1. InAuSe2 (space group R3m, no. 160), at the lattice parameters of TlInSe2: HLE17 density of states within about 0.2 eV of the Fermi level 0.264 states/eV per atom, mean Fermi velocity 3.236 10⁵ m/s
2. TiAu2 (space group I4/mmm): DFT (PBEsol) (remark: without LO-TO splitting) top optical phonon 228 cm-1
3. TeOF2 (space group Pca21): SevenNet-0+D3(BJ) (machine-learned potential) volume 16 Å³/atom; vs experiment: TeOF2 (P21): volume 15.07 Å³/atom (diffraction)
4. ordered Cd0.25Zn0.75O (space group R3m, no. 160), -1.6% (11-20) biaxial strain: Hartree-Fock volume 13 Å³/atom
5. SbRh3 (space group Pm-3m, no. 221), +1.2% (001) biaxial strain: hybrid DFT (HSE06) (remark: without LO-TO splitting) top optical phonon 242 cm-1
6. SnLi2MgSSe3 (space group Cm, no. 8): hybrid DFT (HSE06) mean electron mass 0.28 m_e
7. MgHgBeS3 (space group Imm2), -3% biaxial strain in the (001) plane: DFT (r2SCAN) computed band gap 1.9 eV
8. ZnHOF (space group R3m), started as R3m: DFT (r2SCAN) volume 10 Å³/atom; vs experiment: ZnHOF (Pnma): volume 9.38 Å³/atom (diffraction)
9. SnPbSr2O6 (space group P21/c, no. 14), under an applied pressure of 4 GPa: hybrid DFT (HSE06) (remark: without LO-TO splitting) top optical phonon 726 cm-1
10. CuBaPF (space group P4/nmm, no. 129): DFT (r2SCAN) density 5.384 g/cm³, mean distance to the nearest neighbour 2.490 Å, lattice constant a 4.136 Å, lattice constant c 9.046 Å, mean distance from the Cu site to its 4 nearest neighbours 2.360 Å
11. BiTaNa2O6 (space group R3, no. 146), ε_biax = +1.6% in the (10-10) plane, all other strains zero: DD-r2SCANH computed band gap 2.9 eV
12. RbKI2O6 (space group Pm, no. 6): hybrid DFT (HSE06) lattice constant a 4.521 Å, lattice constant b 6.369 Å, lattice constant c 6.504 Å, density 4.206 g/cm³, mean distance to the nearest neighbour 2.045 Å, β of the conventional cell 90.81 °
13. GeSe (space group P3m1, no. 156), at the lattice parameters of GeS: DFT-LDA (remark: without LO-TO splitting) top optical phonon 261 cm-1; vs experiment: unstrained GeSe (gamma, hexagonal layered, P63mc): highest zone-centre phonon 269 cm⁻¹ (Raman spectroscopy)
14. Co4Zr3Ge4 (space group Immm, no. 71), -0.8% (001) biaxial strain: PET-OMat-S (machine-learned potential) energy relative to the unstrained cell 2.068 meV/atom, mean in-plane stress, positive in tension -2.756 GPa
15. PtMo3 (space group P2/m, no. 10): DFT (r2SCAN) density of states within about 0.2 eV of the Fermi level 0.824 states/eV per atom, mean Fermi velocity 3.974 10⁵ m/s
16. Pt2Mo (space group Immm, no. 71), +1.6% (100) biaxial strain: hybrid DFT (HSE06) lowest optical phonon at the zone centre (negative if imaginary) 105.5 cm⁻¹
17. Zn2HgMg2Te5 (space group I-4m2, no. 119), under an applied pressure of 1.5 GPa: DFT (PBEsol) volume 30 Å³/atom
18. AlIrMo4Nb2 (space group Pm, no. 6): PET-OMAD-S (machine-learned potential) (remark: without LO-TO splitting) top optical phonon 330 cm-1
19. D022 Al3Ta, ε_biax = +2% in the (001) plane, all other strains zero: MACE-MPA-0 (machine-learned potential) lowest optical phonon at the zone centre (negative if imaginary) 159.5 cm⁻¹
20. Ga2CaSiN4 (space group I-42m, no. 121): TASK mean electron mass 0.25 m_e
21. VMoTe4 (space group P-6m2, no. 187): rMS-RPBEl computed band gap 0.1 eV
22. AlGa3NP3 (space group Pmm2, no. 25): PET-MAD-S 1.6 (machine-learned potential) (remark: without LO-TO splitting) top optical phonon 527 cm-1
23. BiLiRb2 (space group Cmcm, no. 63), -1% (001) biaxial strain: vdW-DF-C09 (remark: without LO-TO splitting) top optical phonon 434 cm-1
24. Zn4BeS5 (space group I-4m2, no. 119): DFT (r2SCAN) volume 18 Å³/atom